formula & symmetry & case & functional & remark & average volume per atom [Å³ per atom] & observed \\
\hline
SnHgAg$_2$S$_3$Se & Cm, No. 8 & +2% uniaxial strain along [010] & PET-MAD-S 1.6 (machine-learned potential) & - & 25.6 & - \\
Mo$_2$BaK$_2$O$_8$ & R$\bar{3}$m, No. 166 & - & MACE-MPA-0+D3(BJ) (machine-learned potential) & - & 17.8 & - \\
Co$_6$TiZr$_2$Sc$_3$ & Cmmm, No. 65 & -2.4% biaxial strain in the (001) plane & r2SCAN & doubtful & 15.0 & - \\
Au$_4$Tl$_4$Se$_2$TeS & Imm2, No. 44 & - & PBEsol & - & 28.0 & - \\
Ga$_3$Ir$_3$TiHf$_2$Mg$_3$ & Imm2, No. 44 & +1.2% biaxial strain in the (001) plane & r2SCAN & - & 15.9 & - \\
GaRh$_2$Ba & R$\bar{3}$m, No. 166 & - & rev-vdW-DF2 & - & 23.6 & - \\
BiCaAsO$_6$ & P312, No. 149 & - & r2SCAN & - & 13.1 & - \\
wurtzite InSb & - & - & r2SCAN & - & 35.2 & InSb (F-43m): volume 33.85 Å³/atom (diffraction) \\
alpha-IrV & - & - & PET-MAD-S 1.6 (machine-learned potential) & - & 13.6 & volume 13.67 Å³/atom (diffraction) \\
ZnMg$_4$S$_5$ & R3m, No. 160 & - & r2SCAN+D4 & - & 21.8 & - \\
CoPt2Ni & C2/m & - & optPBE-vdW & - & 13.6 & - \\
GaAgSeTe & I2$_1$2$_1$2$_1$, No. 24 & - & r2SCAN & - & 27.7 & - \\